strontium cadmium fluoride (SrCd2F6) (space group P-3m1) was studied in PBEsol, where its Hill-averaged shear modulus GH equals 29.61 GPa, its E_Hill equals 80.35 GPa, its C11 equals 126.7 GPa, its C12 equals 73.10 GPa and its C13 equals 77.55 GPa.
intermetallic Mn2Fe5Co (space group Amm2) was studied in PET-OMat-S (machine-learned potential), where its Hill-averaged shear modulus GH equals 80.21 GPa and its E_Hill equals 207.0 GPa.
Within SevenNet-0 (machine-learned potential), MgMnO2 (space group P3m1) is found to have a Hill-averaged shear modulus GH of 33.28 GPa, an E_Hill of 89.08 GPa, a C11 of 146.1 GPa, a C12 of 67.50 GPa, a C13 of 57.99 GPa and a C33 of 167.9 GPa.
Within GFN1-xTB (tight binding), Ge7Si (space group P3m1) is found to have a Hill-averaged shear modulus GH of 34.13 GPa, an E_Hill of 87.90 GPa, a C11 of 120.8 GPa, a C12 of 48.80 GPa, a C13 of 38.73 GPa and a C33 of 127.2 GPa.
Within MACE-MPA-0 (machine-learned potential), lanthanum yttrium titanium oxide (LaYTi2O6) (space group P4/mmm) is found to have a Hill-averaged shear modulus GH of 77.51 GPa, an E_Hill of 207.1 GPa, a C11 of 354.2 GPa, a C12 of 144.1 GPa, a C13 of 133.0 GPa and a C33 of 362.0 GPa.
zirconium tungsten nitride (Zr3WN4) (space group P-6m2) was studied in PET-OMAD-S (machine-learned potential), where its Hill-averaged shear modulus GH equals 139.7 GPa, its E_Hill equals 354.9 GPa, its C11 equals 452.9 GPa, its C12 equals 161.3 GPa, its C13 equals 167.1 GPa and its C33 equals 420.2 GPa.
Within PET-OMat-S (machine-learned potential), indium gallium aluminum antimonide (InGaAlSb3) (space group P3m1) is found to have a Hill-averaged shear modulus GH of 22.53 GPa, an E_Hill of 57.40 GPa, a C11 of 75.15 GPa, a C12 of 27.26 GPa, a C13 of 22.80 GPa and a C33 of 84.81 GPa.
Ge9Si (space group I-4m2) was studied in Tersoff (force field), where its Hill-averaged shear modulus GH equals 57.78 GPa, its E_Hill equals 138.9 GPa, its C11 equals 160.6 GPa, its C12 equals 25.86 GPa, its C13 equals 47.19 GPa and its C33 equals 138.7 GPa.
Bi5Sb3 (space group R3m) was studied in PW91, where its Hill-averaged shear modulus GH equals 16.51 GPa, its E_Hill equals 42.40 GPa, its C11 equals 74.76 GPa, its C12 equals 25.71 GPa, its C13 equals 20.63 GPa and its C33 equals 34.44 GPa.
Within PET-OMAD-S (machine-learned potential), lithium tungsten selenide (LiW6Se8) (space group R-3) is found to have a Hill-averaged shear modulus GH of 25.48 GPa, an E_Hill of 66.25 GPa, a C11 of 78.72 GPa, a C12 of 25.12 GPa, a C13 of 47.21 GPa and a C33 of 132.4 GPa.
ScBN2 (space group P4/mmm) was studied in PET-MAD-S 1.6 (machine-learned potential), where its Hill-averaged shear modulus GH equals 136.2 GPa, its E_Hill equals 336.4 GPa, its C11 equals 463.4 GPa, its C12 equals 43.00 GPa, its C13 equals 130.9 GPa and its C33 equals 364.6 GPa.
Within PET-OMat-S (machine-learned potential), tantalum niobium carbide (Ta2NbC3) (space group C2/c) is found to have a Hill-averaged shear modulus GH of 173.0 GPa, an E_Hill of 436.6 GPa, a maximum phonon frequency at Γ (simulation cell) of 652.3 cm-1, a relative energy vs. Immm ordering of 0.041 meV atom⁻¹, a polycrystalline Poisson's ratio ν (Hill average) of 0.262 and a longitudinal sound speed in the polycrystalline material of 6.680 km/s.
Within MACE-MPA-0 (machine-learned potential), chromium diboride (space group P63/mmc) (using the WB2 cell parameters) is found to have a Hill-averaged shear modulus GH of 117.9 GPa, an E_Hill of 238.3 GPa, a C11 of 326.4 GPa, a C12 of 41.32 GPa, a C13 of -0.76 GPa and a C33 of 110.4 GPa. As measured, unstrained CrB2 (P6/mmm) has a shear modulus of 175 GPa (single crystal, 300 K, rectangular parallelepiped resonance) and a Young's modulus of 540 GPa.
tungsten zirconium tin sulfide (WZr2SnS8) (space group C2/m) was studied in PET-OMAD-S (machine-learned potential), where its Hill-averaged shear modulus GH equals 22.60 GPa and its E_Hill equals 54.81 GPa.
Within GFN1-xTB (tight binding), tin silicide (Sn2Si) (space group P3m1) is found to have a Hill-averaged shear modulus GH of 18.49 GPa, an E_Hill of 50.30 GPa, a C11 of 88.32 GPa, a C12 of 53.93 GPa, a C13 of 40.73 GPa and a C33 of 93.01 GPa.
auricupride (Cu3Au) was studied in PET-OMat-S (machine-learned potential), where its Hill-averaged shear modulus GH equals 41.56 GPa, its E_Hill equals 113.5 GPa, its C11 equals 173.1 GPa, its C12 equals 125.6 GPa, its C44 equals 60.42 GPa and its polycrystalline Poisson's ratio ν (Hill average) equals 0.366. Measurements on Cu3Au (Pm-3m) find a C11 of 190.7 GPa (single crystal), a C12 of 135 GPa (L1_2, single crystal, 298 K) and a C44 of 66.3 GPa (single crystal). Measurements on Cu3Au (fcc, Fm-3m) find a Young's modulus of 114.74 GPa (polycrystal).